Calculated properties

* mawbyite (As2Fe2H2O10Pb), -2% biaxial strain in the (100) plane: DFT-PBE (remark: doubtful) DOS within ~0.4 eV of EF 0.271 states/eV per atom, strain energy Es 4.767 meV atom⁻¹
* t-O2Zr: MACE-MPA-0 (machine-learned potential) energy difference ΔE with respect to the fluorite structure -32.78 meV atom⁻¹
* ordered In1.5Ga0.5O3 (R3), +2.4% biaxial strain in the (11-20) plane, other dimensions held: DFT-PBEsol mean nearest-neighbour (NN) spacing 2.077 Å, minimum first-shell coordination distance d_min of In 2.129 Å, longest In bond length in the first coordination shell 2.340 Å
* ordered Cd0.5Zn0.5S0.5Se0.5 (R3m): HSE06@PBE calculated minimum direct band gap 1.941 eV; vs measured: Cd0.5Zn0.5S0.5Se0.5 (wurtzite, P63mc): band gap 2.43 eV (film, 300 K, optical transmission)